Simulation summary

Ti₃Mo₂Zn (space group P4/mmm); r2SCAN; atomic volume 15.7 Å³ per atom
Na₂InRhCl₆ (space group R3); DD-r2SCANH; net magnetic moment μ 0.20 Bohr magnetons per atom
MgCd₅Te₆ (space group C222); AM05; theoretical band-gap energy 1.08 eV
Mg3HgSe4 (space group P-43m), on the lattice of Mg3HgS4; HSE06; theoretical smallest direct gap 2.754 eV
Mg6CdZnSe8 (space group P4/mmm); MACE-MPA-0 (machine-learned potential); atomic volume 21.1 Å³ per atom
Pd₃In₂S₂ (space group R3̄m); PBEsol; incompressibility 85 GPa
TiTaNbRu₃ (space group P4mm); PBEsol; lowest optical phonon frequency at Γ (imaginary shown as negative) 81.55 cm-1
ZnTl2SnAs4 (space group I-42m), on the lattice of ZnTl2SnP4; PBEsol (remark: without LO-TO splitting); highest-frequency Γ mode without LO–TO splitting 267 cm-1
BaLaTe₂ (space group R3̄m), (0001) plane strained biaxially by +2%; HSEsol+SOC; atomic volume 37.2 Å³ per atom
BaHfAs₂O₈ (space group P3̄); r2SCAN; ΔHf -2.40 eV/atom
Nb₃CoAl₃Ge₂ (space group P6̄2m); LDA; atomic volume 14.6 Å³ per atom
CrTe₂ (space group Pa3̄); LDA; net magnetic moment μ 0.89 Bohr magnetons per atom [expt.: CrTe2 (P-3m1): saturation moment per atom = 0.5667 μB]
alpha-PbO2-type GeO2 (space group Pbcn); r2SCAN+D3(BJ)-ATM; static relative permittivity 12.9 [expt.: GeO2 (phase not stated): static permittivity = 7.44 (in the basal plane, 298 K, infrared)]
ordered Mg₀.₅Zn₀.₅Se (space group P3m1); PBEsol (remark: without LO-TO splitting); highest-frequency Γ mode without LO–TO splitting 292 cm-1
LaHf₂Zn₃In₆ (space group C2/m); PET-MAD-S 1.6 (machine-learned potential); ΔHf -0.28 eV/atom
WCu₃ (space group P6₃/mmc); r2SCAN+SOC; DOS near EF (about ±0.2 eV) 0.639 states/eV per atom